DFT results

[rev-vdW-DF2] BaMgF4 (R-3m) (remark: doubtful: it includes the strain energy of another functional's geometry): heat of formation = -3.63 eV per atom
[r2SCAN] cinnabar-type HgSe: calculated Eg^dir = 1.293 eV; vs expt.: HgSe (F-43m): band gap = 0.0 eV (zero-gap material)
[SevenNet-0 (machine-learned potential)] Rb₂Cu₃S₄ (Fmmm, #69) (remark: without LO-TO splitting): highest phonon wavenumber at q = 0 (without LO–TO splitting) = 294 cm⁻¹
[SevenNet-0 (machine-learned potential)] tetragonal Sr₂MgWO₆: V/N = 12.9 Å3/atom
[PBEsol] Be₂YN₂Cl (P6̄m2, #187) (remark: doubtful): hole conductivity effective mass (directional harmonic mean) = 1.183 m0
[PBE+D3(BJ)] VHfTaTe6 (P3m1): heat of formation = -0.46 eV per atom
[r2SCAN] LaBiAl₂O₆ (R32, #155) (remark: doubtful: it includes the strain energy of another functional's geometry): heat of formation = -3.00 eV per atom
[PBEsol] HfVSe₄ (Cmmm, #65): average DOS within approximately ±0.2 eV of the Fermi level = 0.649 states/eV per atom, spin polarization ratio near the Fermi energy = 82.78 %, maximum spin magnetic moment on a single atom = 1.219 μB
[optB88-vdW] hexagonal BN, +3% uniaxial strain along [1-100], other dimensions held: calculated Eg^dir = 3.448 eV; vs expt.: BN (hexagonal layered, P63/mmc): smallest direct gap = 6.36 eV (film, 300 K, photocurrent excitation spectroscopy)
[PBE] PdPBr (P2₁2₁2₁, #19): longest Pd bond length in the first coordination shell = 2.628 Å
[PET-MAD-S 1.6 (machine-learned potential)] In2AsP (P21/m): polycrystalline shear modulus in the Voigt-Reuss-Hill approximation = 27.58 GPa, aggregate Young's modulus Y (VRH) = 70.75 GPa, Poisson's ratio (Voigt–Reuss–Hill average) = 0.283, Vickers hardness predicted by an empirical model = 4.165 GPa, longitudinal sound velocity vl (polycrystalline) = 4.223 km/s, isotropic aggregate VS = 2.324 km/s
[HSE06@PBE] Cs2PdAs2 (Cmcm): calculated band gap Eg = 1.53 eV
[PBEsol] Sc₂SeTe₂, 2D slab: electron affinity = 5.03 eV
[vdW-DF2] rhombohedral double perovskite Ba₂BiTaO₆, +1% uniaxial strain along [1-100] (remark: doubtful: the cells may differ in a second way, such as a distortion that only some of them made, so their differences needn't come from the stated change): calculated Eg^dir = 2.639 eV; vs expt.: Ba2BiTaO6 (R-3): band gap = 3.2 eV (film, 40 nm, optical absorption)
[PBEsol] TaNbP₂ (Imm2, #44): lowest zone-centre optic mode frequency (negative when imaginary) = 163.5 cm⁻¹
[PBEsol] CaCl2-type CaBr₂ (Pnnm, #58): calculated Eg^dir = 4.500 eV
[PBE] HfZr₃O₈ (Amm2, #38), -0.75% biaxial strain in the (001) plane: hole conductivity effective mass (directional harmonic mean) = 1.276 m0, elastic strain energy = 2.396 meV per atom, mean biaxial stress (tension positive) = -4.118 GPa
[rVV10] VPtTe4 (P2/m): average DOS within approximately ±0.2 eV of the Fermi level = 0.616 states/eV per atom, spin polarization ratio near the Fermi energy = 47.40 %, maximum spin magnetic moment on a single atom = 1.593 μB
[PBE] MoTaN2 (P-6m2): average DOS within approximately ±0.2 eV of the Fermi level = 0.568 states/eV per atom, average electron speed at the Fermi level = 3.322 10⁵ m/s
[revTPSS] ThGe2 (I41/amd), -2.25% biaxial strain in the (001) plane: average DOS within approximately ±0.2 eV of the Fermi level = 0.438 states/eV per atom
[PW91] Mg₃S₂Se (P3m1, #156): heat of formation = -1.40 eV per atom
[PBEsol] PbSiAs₂ (R3m, #160): average DOS within approximately ±0.2 eV of the Fermi level = 0.453 states/eV per atom
[LDA] PbTiO₃ (P4mm, #99), +1.2% biaxial strain in the (001) plane: lattice parameter a = 3.911 Å, cell parameter along the c axis = 3.960 Å, crystallographic density Dx = 8.307 g/cm^3, average nearest-neighbor distance ⟨dNN⟩ = 2.013 Å, shortest bond length from O to its first coordination sphere = 1.800 Å, longest O bond length in the first coordination shell = 1.970 Å; vs expt.: unstrained PbTiO3 (P4mm): density = 7.9 g/cm³ (single crystal); unstrained PbTiO3 (tetragonal, P4mm): a = 3.904, c = 4.151 Å
[PBE] ZnBi₂Te₄, 2D slab: hole conductivity effective mass (directional harmonic mean) = 0.399 m0